Crystal, Symmetry, System, Functional, Result, experiment
ordered Si0.5Ge0.5O2, P2_1/c, -, r²SCAN, lattice parameter a 5.105 Å; unit-cell edge length b 4.308 Å; c-axis lattice parameter 5.105 Å; ρ 5.334 g/cc; mean NN distance 1.783 Å; β (conventional cell) 114.0 °, -
ZrTiSi2O8, P1, -, PBE, lattice parameter a 5.679 Å; unit-cell edge length b 5.679 Å; c-axis lattice parameter 9.347 Å; ρ 2.056 g/cc; mean NN distance 1.686 Å, -
Sm4FeNi2Si8, Pmm2, -, PBE, lattice parameter a 4.024 Å; unit-cell edge length b 4.122 Å; c-axis lattice parameter 16.11 Å, -
Fe2IrPd, P4/mmm, +1.6% (001) biaxial strain, PBE, lattice parameter a 2.796 Å; c-axis lattice parameter 7.039 Å; ρ 12.38 g/cc; mean NN distance 2.626 Å; shortest center-to-vertex distance in the Pd coordination polyhedron 2.690 Å; longest Pd–neighbour distance in the first coordination sphere 2.796 Å, -
KHgCl3, Pm-3m, -, r²SCAN, lattice parameter a 5.276 Å; ρ 3.912 g/cc; mean NN distance 2.857 Å, -
cotunnite-type SrH2, Pnma, -, PBEsol, lattice parameter a 6.241 Å; unit-cell edge length b 3.810 Å; c-axis lattice parameter 7.194 Å; ρ 3.480 g/cc; mean NN distance 2.447 Å, "a = 6.361, b = 3.857, c = 7.303 Å (293 K, diffraction, on the paper's own axes), density 3.27 g/cm³ (distorted PbCl2 type)"
cubic Cs3Sb, Fm-3m, at 2 GPa, PBEsol, lattice parameter a 8.677 Å; ρ 5.292 g/cc; mean NN distance 3.757 Å; shortest center-to-vertex distance in the Cs coordination polyhedron 3.757 Å; longest Cs–neighbour distance in the first coordination sphere 3.757 Å; dilatation ΔV/V -11.69 %, "Cs3Sb (Cu3Al type, Fm-3m) at ambient pressure: a = 9.12 Å (completely ordered cell); Cs3Sb (cubic, Fm-3m) at ambient pressure: density 4.4 g/cm³"
TaW2Mo2C5, P3m1, -, PBE, lattice parameter a 2.941 Å; c-axis lattice parameter 14.25 Å; ρ 12.46 g/cc; mean NN distance 2.201 Å; shortest center-to-vertex distance in the Mo coordination polyhedron 2.178 Å; longest Mo–neighbour distance in the first coordination sphere 2.216 Å, -
HfMoNbN3, Imm2, at p = 16 GPa, PBEsol, lattice parameter a 3.025 Å; unit-cell edge length b 4.310 Å; c-axis lattice parameter 9.371 Å; ρ 11.13 g/cc; mean NN distance 2.122 Å; mean distance between the molybdenum site and the 6 closest atoms 2.192 Å, -
Na4RuIrO6, C2, -, PBE, lattice parameter a 5.492 Å; unit-cell edge length b 9.507 Å; c-axis lattice parameter 5.665 Å; ρ 5.724 g/cc; mean NN distance 2.127 Å; β (conventional cell) 109.3 °, -
B2NP, P-6m2, -, rev-vdW-DF2, lattice parameter a 2.922 Å; c-axis lattice parameter 6.687 Å; ρ 2.236 g/cc; mean NN distance 1.687 Å, -
TaNb3CN3, Pmm2, -1% uniaxial deformation along [001], PBEsol, lattice parameter a 2.856 Å; unit-cell edge length b 2.970 Å; c-axis lattice parameter 10.12 Å; ρ 9.939 g/cc; mean NN distance 2.204 Å; shortest center-to-vertex distance in the N coordination polyhedron 2.191 Å, -
InHF2, P4/mmm, -0.8% (001) biaxial strain, PBEsol, lattice parameter a 4.168 Å; c-axis lattice parameter 3.683 Å; ρ 3.992 g/cc; mean NN distance 1.963 Å; shortest center-to-vertex distance in the F coordination polyhedron 2.084 Å; longest F–neighbour distance in the first coordination sphere 2.084 Å, -
Ge2Sc2Te5, P-3m1, -, rVV10, lattice parameter a 4.234 Å; c-axis lattice parameter 17.25 Å; ρ 5.413 g/cc; mean NN distance 2.957 Å, -
Sr2TiPbO6, P4/mmm, -, PBE, lattice parameter a 4.129 Å; c-axis lattice parameter 8.208 Å; ρ 6.247 g/cc; mean NN distance 2.164 Å, -
K3V3C2O12, P31m, -, PBE+U, lattice parameter a 8.737 Å; c-axis lattice parameter 3.799 Å, -
Ni3MnGeO7, P63, -, PBE+U, lattice parameter a 7.789 Å; c-axis lattice parameter 4.892 Å, -
TiMo2WTe8, Pmm2, +3% (010) biaxial strain, rev-vdW-DF2, lattice parameter a 3.675 Å; unit-cell edge length b 13.55 Å; c-axis lattice parameter 6.408 Å; ρ 7.519 g/cc; mean NN distance 2.758 Å; shortest center-to-vertex distance in the W coordination polyhedron 2.755 Å, -
Hf3ZrS7Se, Cm, -, PBE+D3(BJ), lattice parameter a 24.03 Å; unit-cell edge length b 3.621 Å; c-axis lattice parameter 6.268 Å; ρ 5.865 g/cc; mean NN distance 2.547 Å; β (conventional cell) 105.1 °, -
NiWO4, P2/c, +0.75% biaxial strain in the (001) plane, r²SCAN, lattice parameter a 4.621 Å; unit-cell edge length b 5.706 Å; c-axis lattice parameter 4.892 Å; ρ 7.893 g/cc; mean NN distance 1.883 Å; shortest center-to-vertex distance in the Ni coordination polyhedron 2.034 Å, "NiWO4 (monoclinic wolframite, P2/c): a = 4.599, c = 4.907 Å (diffraction, on the paper's own axes)"
orthorhombic calcium chloride, Pnnm, -, PBEsol, lattice parameter a 6.189 Å; unit-cell edge length b 6.417 Å; c-axis lattice parameter 4.127 Å; ρ 2.249 g/cc; mean NN distance 2.719 Å, "a = 6.261, b = 6.429, c = 4.167 Å (298 K, X-ray powder diffraction, on the paper's own axes), density 2.15 g/cm³ (hydrophilite)"
VW2NbC4, Pmm2, at p = 5 GPa, r²SCAN, lattice parameter a 2.915 Å; unit-cell edge length b 5.593 Å; c-axis lattice parameter 5.061 Å; ρ 11.26 g/cc; mean NN distance 2.160 Å; mean distance between the vanadium site and the 6 closest atoms 2.164 Å, -
orthorhombic dimolybdenum carbide, -, +1% (001) biaxial strain, LDA, lattice parameter a 4.736 Å; unit-cell edge length b 6.027 Å; c-axis lattice parameter 5.108 Å; ρ 9.290 g/cc; mean NN distance 2.074 Å; shortest center-to-vertex distance in the C coordination polyhedron 2.074 Å, "Mo2C (Pbcn): a = 4.737, b = 6.032, c = 5.202 Å (powder XRD, on the paper's own axes); unstrained Mo2C (orthorhombic, Pbcn): density 9.18 g/cm³ (298 K)"
Ti2NbCN2, P-3m1, -1.5% (0001) biaxial strain, PBEsol, lattice parameter a 2.980 Å; c-axis lattice parameter 7.596 Å; ρ 6.500 g/cc; mean NN distance 2.124 Å; shortest center-to-vertex distance in the C coordination polyhedron 2.117 Å; longest C–neighbour distance in the first coordination sphere 2.117 Å, -